compound  symmetry  system  experimental value  theory  result
L21 MgNi₂Sn  -  -  -  r2SCAN  magnetic moment 0.00 μB per atom
tetragonal Al₅LaO₁₂Y₂  I4₁/acd  -  -  HSE06  calculated least direct gap 5.90 eV; calculated band gap with spin-orbit coupling 5.87 eV
UReB4  P-6m2  -  -  r2SCAN  formation energy -0.16 eV per atom
cubic As₄Cu₃La₃  I-43d  -  -  r²SCAN+rVV10  volume 20.7 Å³ per atom
monoclinic Na₂CN₂ (disodium cyanamide)  C2/m  -  -  r2SCAN  density 2.24 g/cm³; energy above competing phases -161 meV/atom; cohesive energy 4.45 eV/atom
monoclinic Ge₃Ni₅  C2/c  (31-3) face, no spin  -  r2SCAN  work function 4.83 eV
trigonal OsTi₂  P-3m1  -  -  r2SCAN  magnetic moment 0.00 μB per atom
trigonal Au₃Ca₂CuSi₄Y₂  P-3m1  neutral vacancy on the Cu sublattice (V(Cu))  -  r2SCAN  change of the net moment by a vacancy 0.00 μB
wurtzite MgSe  P63mc  -  -  r²SCAN+rVV10  volume 26.1 Å³ per atom
monoclinic lanthanum tantalate  P2₁/c  -  static permittivity 21.2 (monoclinic P21/c, ceramic, 300 K, infrared reflectivity fit)  r2SCAN  static dielectric constant 62.8
triclinic Al₇Li₃MgSb₄Te₈Zn  P1  -  -  r²SCAN+rVV10  density 4.22 g/cm³; energy above competing phases 19 meV/atom; cohesive energy 3.35 eV/atom
tetragonal As₂CdHfPt₂  I-42d  -  -  r2SCAN  volume 19.9 Å³ per atom
Sc2TiO5  Cmc21  -  -  the study of doping limits (r²SCAN, against HSE06's band edges)  n-type doping limit below the conduction-band bottom 0.49 eV; p-type doping limit above the valence-band top 2.62 eV
rhombohedral Au₂HfN₂Zr₂  R-3m  -  -  r2SCAN  magnetic moment 0.00 μB per atom
trigonal ordered NaSn₀.₇₅Ge₀.₂₅P  P3m1  -  -  r²SCAN+rVV10  bulk modulus 37 GPa
orthorhombic N₄WY₂  Pnma  (010) face  -  r2SCAN  surface energy 1.32 J/m²
tetragonal C₂Mo₃N₂Zr₄  I4/mmm  -  -  r2SCAN  shear modulus 140 GPa; Young's modulus 352 GPa
monoclinic Al₆Ga₁₁Ni₁₈Zn  Pm  -  -  r2SCAN  shear modulus 59 GPa; Young's modulus 160 GPa
trigonal As₈Sb₆Te₂₁  P31c  no spin  -  r²SCAN+rVV10  volume 31.7 Å³ per atom
hexagonal B₉Mg₂N₉Na₄S₆Se₁₀Sn₆  P-6m2  -  -  HSE06  calculated band gap 1.39 eV
Ta3Sb5O16  P-1  -  -  r2SCAN  binding energy of a hydrogen-like acceptor 2.7 meV; orbital radius of a hydrogen-like acceptor 28.7 Å; binding energy of a hydrogen-like donor 1.1 meV; orbital radius of a hydrogen-like donor 66.6 Å; static permittivity that screens a point charge 101.5
tetragonal BaCu₁₆Ge₈Hg₇S₃₂  P-42m  -  -  r²SCANh  density 5.36 g/cm³; energy above competing phases 19 meV/atom
monoclinic Bi₁₇GdSSe₁₈Te₁₇  Cm  -  -  r²SCAN+rVV10  calculated band gap 0.34 eV
tetragonal GeMgO₄Zn  P4₁22  -  -  HSE06  magnetic moment 0.00 μB per atom
tetragonal CsScTe₄  P4/nbm  -  -  r²SCAN+rVV10  density 5.47 g/cm³; energy above competing phases 27 meV/atom; cohesive energy 3.47 eV/atom
monoclinic Te₄Th  P2₁/m  -  -  r²SCAN+rVV10  formation energy -0.86 eV per atom
monoclinic AlO₃Ti  Cc  -  -  r²SCAN+U  calculated least direct gap 1.47 eV
tetragonal AsScZr₂  P4₂/n  -  -  r2SCAN  magnetic moment 0.00 μB per atom
tetragonal BaTa₂O₆ (barium metatantalate)  P4/m  -  -  r2SCAN  formation energy -3.27 eV per atom
rhombohedral AgAl₃₁O₄₈  R3  -  -  r2SCAN  volume 8.6 Å³ per atom
Rb2SrB3CN2  C2  -  -  PBEsol  formation energy -0.62 eV per atom
cubic HgN₂O₆  Pa-3  (111) face  -  r²SCAN+rVV10  semilocal ionisation energy 8.21 eV; semilocal electron affinity 5.64 eV